Simulation summary

formula  symmetry  case  theory  remark  result  lab value
cubic potassium hexabromorhenate  Fm3̄m, cubic  (111) biaxial strain, ε = -2%  optB86b-vdW  not the ground state  magnetization M 0.33 Bohr magnetons per atom  -
Na₆SbBi  P6̄m2, hexagonal  -  PBE  without LO-TO splitting  highest-frequency Γ mode without LO–TO splitting 185 cm^-1  -
TiNaSSe  Pmm2, orthorhombic  (001) biaxial strain, ε = +3%  LDA  -  distance from sodium to the furthest atom in its first coordination sphere 2.802 Å; strain along the (001) plane normal -3.425 %  -
ordered In₀.₅Al₀.₅As₀.₅Sb₀.₅  R3m, rhombohedral  -  PBE  -  average DOS within approximately ±0.2 eV of the Fermi level 0.468 states/eV per atom  -
CdI2-type magnesium iodide  P3̄m1, trigonal  (0001) biaxial strain, ε = +1.6%  r2SCAN+rVV10  -  mean atomic volume 35.1 A^3/atom  unstrained MgI2 (P-3m1): volume 34.18 Å³/atom (150 K, diffraction)
Na2CO3  C2/m  +3% uniaxial strain along [001]  PBEsol  -  calculated Eg (direct) 3.870 eV  -
ordered PbS₀.₅Se₀.₅  -  two-dimensional crystal, uniaxial ΔL/L0 = +2% along the in-plane direction orthogonal to a shortest lattice vector  HSE06@PBE  doubtful  valence band maximum below the vacuum level 4.74 eV  -
SnHfSr₂O₆  P4/mbm, tetragonal  -  PBE  -  maximum phonon frequency at Γ (simulation cell) 787.2 cm^-1; energy relative to the I4/m ordering 6.741 meV per atom  -
ordered Hf₀.₄Zr₀.₂Ti₀.₄N  R3̄m, rhombohedral  +0.75% uniaxial strain parallel to [0001]  PBE  -  lattice parameter a 3.146 Å; unit-cell edge length c 38.54 Å; theoretical density 9.261 g/cc; average distance from each atom to its closest neighbor 2.206 Å; shortest N–neighbor distance in the first coordination shell 2.170 Å; distance from nitrogen to the furthest atom in its first coordination sphere 2.270 Å  -
rocksalt tin monosulfide  Fm3̄m, cubic  -  LDA  -  mean atomic volume 23.0 A^3/atom  volume 24.39 Å³/atom (diffraction)
W₂Ge₃C₅  I4̄m2, tetragonal  -  PBEsol  -  average DOS within approximately ±0.2 eV of the Fermi level 0.357 states/eV per atom  -
Ga₄As₃Bi  Pmm2, orthorhombic  (001) biaxial strain, ε = +1.5%  PBE+D3(BJ)  -  average DOS within approximately ±0.2 eV of the Fermi level 0.014 states/eV per atom  -
Hf2Sn2S7Se  Cm  +1% uniaxial strain along [001]  r2SCAN  -  strain energy Es 0.440 meV per atom; longitudinal stress in uniaxial tension (+) or compression (−) 0.667 GPa  -
MoF  Fm3̄m, cubic  P = 10 GPa  optB88-vdW  -  average DOS within approximately ±0.2 eV of the Fermi level 1.416 states/eV per atom; avg. Fermi velocity vF 3.621 10⁵ m/s  -
ordered Zn₀.₅Mg₀.₅GaGe  P3m1, trigonal  -  AM05  -  average DOS within approximately ±0.2 eV of the Fermi level 0.337 states/eV per atom  -
ordered WS₀.₇₅Se₁.₂₅  P3m1, trigonal  (0001) biaxial strain, ε = +2%  PBE+D3(BJ)  -  mean atomic volume 19.5 A^3/atom  -